Simulation summary

Task: estimate the r2SCAN result for Y2UOs2 [P4/mbm].
Answer: energy of formation -0.26 eV/atom

Q: What does r2SCAN give for AlIn6Tb [Fm-3m]?
A: The energy of formation is -0.16 eV/atom.

Experiment gives HfTiO4 (orthorhombic alpha-PbO2 type, disordered, Pbcn) a formation enthalpy of -3.513 eV/atom (powder, 298 K, oxide-melt solution calorimetry with tabulated oxide enthalpies).
Task: estimate the HSE06 result for HfTiO4 (hafnium titanate) [Pnc2] (no spin).
Answer: energy of formation -3.39 eV/atom

Q: What does r²SCAN+U give for V2TiO4 [Fd-3m]?
A: The energy of formation is -2.69 eV/atom.

Q: What does r²SCANh give for Pb2BaTeO6 [Cm]?
A: The energy of formation is -1.65 eV/atom.

Task: estimate the r2SCAN result for Pt2HfTh [P2_1/m].
Answer: energy of formation -1.24 eV/atom

When Li2TiO3 (C2/c) is measured, the formation enthalpy is -2.8859 eV/atom (298.15 K).
Task: estimate the r2SCAN result for Li2TiO3 (lithium metatitanate) [Imm2].
Answer: energy of formation -2.85 eV/atom

Q: What does PBE give for Os7Lu4Ge6 [Im-3m]?
A: The energy of formation is -0.39 eV/atom.

Task: estimate the HSEsol result for AcP [Fm-3m].
Answer: energy of formation -1.67 eV/atom

Q: What does HSE06 give for Ga2AuAgO4 [R-3m]?
A: The energy of formation is -1.24 eV/atom.

Q: What does r2SCAN give for ScNiSr3O6 [R-3c]?
A: The energy of formation is -2.82 eV/atom.

Measurements on ZnSO4 (orthorhombic, Pnma) find a formation enthalpy of -978.2 kJ/mol (298 K).
Task: estimate the HSE06 result for ZnSO4 (zinc sulfate) [F-43m].
Answer: energy of formation -1.47 eV/atom